Simulation summary

r2SCAN+rVV10 run on orthorhombic LiSrAs (010) in Pnma, No. 62, 11.2 Å thick layer finished: theoretical band gap = 1.29 eV
HSE run on rhombohedral Sc2AsTe (11-20) in R-3m, No. 166, 13.8 Å thick layer finished: theoretical band gap = 0.00 eV
vdW-DF2 run on rutile VO2 finished: theoretical band gap = 0.00 eV [expt.: VO2 (monoclinic M1, P21/c): band gap = 0.6 eV]
HSE run on orthorhombic TiNiCuAl in Imm2, No. 44 finished: theoretical band gap = 0.00 eV
GGA-PBEsol run on tetragonal YScCu2O2Te2 in P4mm, No. 99 finished: theoretical band gap = 0.52 eV
PBEsol+DMFT run on Ni3P, (001) film, about 10 Å thick finished: theoretical band gap = 0.00 eV
HSE run on VPd5 in Cmmm, (010) surface, 17.1 Å film finished: theoretical band gap = 0.00 eV
HSE03 run on tetragonal HfCo4Ge6 in I-42m, No. 121 finished: theoretical band gap = 0.00 eV
HSEsol run on Fe2Pt3Ni in P4/mmm finished: theoretical band gap = 0.00 eV
BEEF-vdW run on tetragonal Sr2CuO2ClI (100) in I4mm, No. 107, 4.0 Å thick layer finished: theoretical band gap = 0.00 eV
PBEsol+DMFT run on Heusler MgNi2Sb (110), 4.3 Å thick layer finished: theoretical band gap = 0.00 eV
HSE run on Mg3RhAl3Si2 in P-62m, (10-10) surface, 11.6 Å film finished: theoretical band gap = 0.00 eV
HSE run on tetragonal InAl4Sb5 in I-4m2, No. 119 finished: theoretical band gap = 1.63 eV
HISS+SOC run on monoclinic LaPdAuSn2 (010) in P2_1/m, No. 11, 6.9 Å thick layer finished: theoretical band gap = 0.00 eV
HSE run on monoclinic Nb2Sn2Te3S3Se2 in Cm, No. 8 finished: theoretical band gap = 0.00 eV
HSE run on monoclinic CsCuAs (010) in C2/m, No. 12, 4.1 Å thick layer finished: theoretical band gap = 0.43 eV
PBEsol+DMFT run on tetragonal TiTa (001) in P4/nmm, No. 129, 6.4 Å thick layer finished: theoretical band gap = 0.00 eV
HSEsol run on orthorhombic CuSbTe (100) in Pnma, No. 62, 12.8 Å thick layer finished: theoretical band gap = 0.67 eV
GGA-PBEsol run on RbAgS3 in C2/c, (001) surface, 10.5 Å film finished: theoretical band gap = 1.36 eV
GW (G0W0@r2SCAN) run on rhombohedral PtS2 in R-3m, No. 166, free-standing 2D crystal, N = 2 layers finished: theoretical band gap = 2.43 eV [expt.: PtS2 (1T layered, P-3m1): band gap = 1.03 eV (few layers, film, 3.8 nm, 77 K, STS)]
HSEsol run on LiNbO3-type MgSnO3 (11-20), 10.5 Å thick layer finished: theoretical band gap = 2.71 eV [expt.: MgSnO3 (phase not stated): optical gap = 3.38 eV (film, direct allowed, spray-deposited from 1:1 Mg:Sn solution, annealed at 500 C, Tauc plot)]
HISS run on tetragonal GaAl2N3 (100) in I-4m2, No. 119, 9.4 Å thick layer finished: theoretical band gap = 4.30 eV [expt.: GaAl2N3 (alloy, P63mc): band gap = 4.87 eV (film, optical transmittance and reflectance)]
HSE run on RhPt2Ni2Al5, (110) slab, ≈8-Å-thick layer with the outermost Pt substituted by Co, indices in the ordered crystal's lattice basis finished: theoretical band gap = 0.00 eV
HISS run on tetragonal ZrTaC2 (101) in P4/nmm, No. 129, 9.1 Å thick layer finished: theoretical band gap = 0.00 eV
PBEsol+DMFT run on tetragonal CrSi in P4/nmm, No. 129 finished: theoretical band gap = 0.00 eV [expt.: CrSi (P213): band gap = 0 eV (metallic, no gap)]
r²SCAN run on monoclinic Y3Ag2Ga in C2/m, No. 12 finished: theoretical band gap = 0.00 eV
HSE run on monoclinic NiWO4 (001) in P2_1/c, No. 14, 7.5 Å thick layer (remark: doubtful: the cell's symmetry or starting geometry may have kept it from a lower structure) finished: theoretical band gap = 3.22 eV [expt.: bulk NiWO4 (wolframite, P2/c): band gap = 2.97 eV]
HSE run on tetragonal YPt5Al2 (100) in I4/mmm, No. 139, 8.1 Å thick layer finished: theoretical band gap = 0.00 eV
HSE run on tetragonal SrLa5In4 in P4/mmm, No. 123 finished: theoretical band gap = 0.00 eV
HSE12 run on LuYO4, (010) slab, ≈7-Å-thick layer with the outermost Lu substituted by La, indices in the ordered crystal's lattice basis finished: theoretical band gap = 4.40 eV
HISS run on cubic Ca3Cu4Ga4 (001) in I-43m, No. 217, 11.1 Å thick layer finished: theoretical band gap = 0.00 eV
HSE run on rhombohedral MoBiF6 (10-10) in R-3, No. 148, 4.9 Å thick layer finished: theoretical band gap = 3.16 eV